{"compound": "hafnium tin oxide HfSn3O8", "space_group": "P2, #3", "system": "using the HfTi3O8 cell parameters", "method": "PBE", "remark": "without LO-TO splitting", "highest Γ-point phonon frequency [cm-1]": 824}
{"compound": "luzonite-type In0.75Ga0.25As", "space_group": "P-43m, #215", "method": "PET-OMAD-S (machine-learned potential)", "remark": "without LO-TO splitting", "highest Γ-point phonon frequency [cm-1]": 225}
{"compound": "ordered Mg0.5Zn0.5O", "space_group": "P4/mmm, #123", "system": "under biaxial strain of +3% in the (001) plane", "method": "LDA+U", "remark": "without LO-TO splitting", "highest Γ-point phonon frequency [cm-1]": 559}
{"compound": "Cd2SeTe", "space_group": "P3m1", "system": "-1% biaxial strain in the (11-20) plane", "method": "LDA", "remark": "without LO-TO splitting", "highest Γ-point phonon frequency [cm-1]": 187}
{"compound": "ordered Si0.5Ge0.25Sn0.25", "space_group": "P-4m2, #115", "system": "biaxially strained by +1% in the (110) plane, cell otherwise fixed", "method": "PET-MAD-S 1.6 (machine-learned potential)", "remark": "without LO-TO splitting", "highest Γ-point phonon frequency [cm-1]": 370}
{"compound": "zinc-blende Si0.5Ge0.5", "space_group": "F-43m, #216", "system": "under biaxial strain of -1.6% in the (110) plane", "method": "PET-MAD-S 1.6 (machine-learned potential)", "remark": "without LO-TO splitting", "highest Γ-point phonon frequency [cm-1]": 427, "expt.": "Si0.5Ge0.5 (diamond-type random alloy, Fd-3m): highest zone-centre phonon = 490 cm⁻¹ (film, 300 K, Raman scattering)"}
{"compound": "matlockite-type LaOCl", "system": "under biaxial strain of -3% in the (001) plane", "method": "PBE", "remark": "without LO-TO splitting", "highest Γ-point phonon frequency [cm-1]": 475}
{"compound": "lithium rhodium arsenide LiRh2As", "space_group": "Fm-3m, #225", "method": "optB88-vdW", "remark": "without LO-TO splitting", "highest Γ-point phonon frequency [cm-1]": 415}
{"compound": "MnAg", "space_group": "Pm-3m", "method": "PBEsol", "remark": "not the ground state; without LO-TO splitting", "highest Γ-point phonon frequency [cm-1]": 193}
{"compound": "Hf3Co3GeSi2", "space_group": "P-6", "method": "MACE-MPA-0 (machine-learned potential)", "remark": "without LO-TO splitting", "highest Γ-point phonon frequency [cm-1]": 389}
{"compound": "tin lead selenide SnPb3Se4", "space_group": "Pm-3m, #221", "method": "GFN1-xTB (tight binding)", "remark": "without LO-TO splitting", "highest Γ-point phonon frequency [cm-1]": 115}
{"compound": "Ba4HfSnZr2O12", "space_group": "P4/mmm, #123", "method": "MACE-MPA-0 (machine-learned potential)", "remark": "without LO-TO splitting", "highest Γ-point phonon frequency [cm-1]": 757}